LDA predicts that RhCo$_2$Al$_6$ (P4/mmm) (at 4 GPa) has a density of states N(E) averaged over approximately E$_F$ ± 0.2 eV of 0.428 states/eV per atom.

PBEsol gives BaLi2S2 (P-3m1) a mean atomic volume of 22.3 A^3/atom.

PBEsol gives cubic ReO$_3$ (Pm-3m starting model) an a-axis lattice constant of 3.744 angstrom, a mass density of 7.411 g/cm^3, a mean NN distance of 1.872 angstrom and a smallest separation between any rhenium atom and another atom of 1.872 angstrom. In experiments on it, a = 3.752 Å (ReO3 type) and the density is 7.4 g/cm³.

PBE predicts that ordered CuIn$_{0.5}$Ga$_{0.5}$O$_2$ (P$\bar{3}$m1) (+1% equibiaxial strain in (10$\bar{1}$0)) (remark: doubtful: the gap is so narrow that the bands may be inverted) has an electron band mass of 0.43 mₑ.

PBEsol predicts that WS$_2$ (P2$_1$/c) (-1% [001] uniaxial strain) has an a-axis lattice constant of 6.079 angstrom, a b-axis lattice constant of 5.978 angstrom, a lattice constant c of 6.121 angstrom, a mass density of 8.249 g/cm^3, a mean NN distance of 2.350 angstrom and a shortest S nearest-neighbour distance of 2.323 angstrom. When unstrained WS2 (tungstenite, hexagonal, P63/mmc) is measured, the density is 7.5 g/cm³ (283 K).

MACE-MPA-0 (machine-learned potential) predicts that cubic perovskite BaSnO$_3$ (starting from the R3m structure) has a relative total energy (Pm$\bar{3}$m phase taken as zero) of 0.00 meV atom⁻¹.

r2SCAN gives B1 YSb (keeping the YBi lattice) (remark: without LO-TO splitting) a highest Γ-point phonon frequency of 141 cm⁻¹.

PET-MAD-S 1.6+D3(BJ) (machine-learned potential) gives CuAlTe$_2$ (P3m1) an incompressibility of 53 GPa.

SevenNet-l3i5 (machine-learned potential) predicts that HfMoSi (Pnma) (+3% equibiaxial strain in (001)) has a strain-induced change in total energy of 18.32 meV atom⁻¹ and a mean biaxial stress (tension positive) of 5.471 GPa.

r²SCAN+D3(BJ) predicts that InB3N2As2 (Imm2) has a ΔH$_f$ of 0.25 eV per atom.

r2SCAN predicts that ordered BaSe$_{0.5}$S$_{0.5}$ (P4/mmm) (+3.6% equibiaxial strain in (001)) has a mean atomic volume of 37.6 A^3/atom.

LAK gives ordered Sn$_{0.5}$Si$_{0.5}$O$_2$ (P2) (remark: doubtful: it includes the strain energy of another functional's geometry) a ΔH$_f$ of -2.32 eV per atom.

LDA predicts that NaAgSe (P4/nmm) (-1.5% equibiaxial strain in (001)) has a mean atomic volume of 19.8 A^3/atom.

PBEsol predicts that GeSn3O8 (Pmmm) has a ΔH$_f$ of -1.73 eV per atom.

HSE06 predicts that GaSb$_3$SeTe$_5$ (Pm) (remark: doubtful: the cells may differ in a second way, such as a distortion that only some of them made, so their differences needn't come from the stated change) has a computed energy band gap of 0.00 eV.

PBEsol gives ZrSi$_2$O$_6$ (C2) (keeping the GeSi$_2$O$_6$ lattice) (remark: doubtful) a hole eff. mass (directional harmonic avg.) of 2.056 mₑ.

PET-OMat-S (machine-learned potential) predicts that SbFeO$_2$F$_2$ (C2/c) (at 8 GPa) has a mean atomic volume of 12.4 A^3/atom. In experiments on SbFeO2F2 (C2/c) at ambient pressure, the volume is 13.15 Å³/atom (293 K, diffraction).

WC predicts that perovskite KMgF$_3$ (+3% (001) biaxial strain, out-of-plane dimension fixed) has a computed E$_g$^dir of 7.090 eV.

LDA predicts that ordered In$_{0.5}$Al$_{0.5}$Bi (F$\bar{4}$3m) (remark: doubtful: it includes the strain energy of another functional's geometry) has a ΔH$_f$ of 0.06 eV per atom.

PBEsol predicts that CsCl (F-43m) has a static dielectric constant of 3.7. As measured, CsCl (Pm-3m) has a static permittivity of 7.2 (table mostly at 300 K).

MACE-MPA-0 (machine-learned potential) predicts that TaWMo (Amm2) has a mean atomic volume of 16.6 A^3/atom.

PET-OMat-S (machine-learned potential) gives Ba$_2$ZrPbO$_6$ (Fm$\bar{3}$m) (+0.75% equibiaxial strain in (111)) a strain-induced change in total energy of 1.266 meV atom⁻¹ and a mean biaxial stress (tension positive) of 1.715 GPa.

rev-vdW-DF2 predicts that ordered WSe$_{1.5}$Te$_{0.5}$ (P3m1) (+2% equibiaxial strain in (0001)) has a strain-induced change in total energy of 10.48 meV atom⁻¹ and a mean biaxial stress (tension positive) of 3.804 GPa.

PBE+U predicts that RbTlV$_2$O$_6$ (Pm) has a mean atomic volume of 16.5 A^3/atom.

WC predicts that Ba$_3$RhNbO$_7$ (I4mm) (+1.2% equibiaxial strain in (100)) (remark: doubtful) has a density of states N(E) averaged over approximately E$_F$ ± 0.4 eV of 0.225 states/eV per atom.

PBEsol gives Mg$_5$ZnO$_6$ (Cmmm) (at 7.5 GPa) an electron band mass of 0.34 mₑ.

PBE gives TaGe (F-43m) (remark: doubtful: the cell is unstable against strain in DFT) a C$_{11}$ of 101.3 GPa, a C$_{12}$ of 89.34 GPa and a C$_{44}$ of -17.07 GPa.

HSE06 predicts that a sheet of SnSSe has a computed E$_g$^dir of 2.191 eV.

PBE+D3(BJ) gives NbRe3S6Se2 (P3m1) a computed energy band gap of 0.00 eV.

PBEsol predicts that orthorhombic ZnSiN$_2$ (-0.75% [100] uniaxial strain) has an a-axis lattice constant of 5.201 angstrom, a b-axis lattice constant of 6.258 angstrom, a lattice constant c of 5.034 angstrom, a mass density of 4.925 g/cm^3, a mean NN distance of 1.813 angstrom and a shortest Zn nearest-neighbour distance of 2.023 angstrom. Experimentally, ZnSiN2 (Pna21) has a = 5.246, b = 6.28, c = 5.022 Å (powder XRD, on the paper's own axes).

PET-OMAD-S (machine-learned potential) predicts that ordered Cs$_{0.5}$Rb$_{0.5}$Cl$_{0.5}$I$_{0.5}$ (R3m) has a frequency of the lowest Γ-point optical mode (negative values denote imaginary frequencies) of 49.50 cm⁻¹.

PBEsol predicts that a 2D sheet of TiSnTaSe$_6$ has a density of states N(E) averaged over approximately E$_F$ ± 0.2 eV of 0.211 states/eV per atom.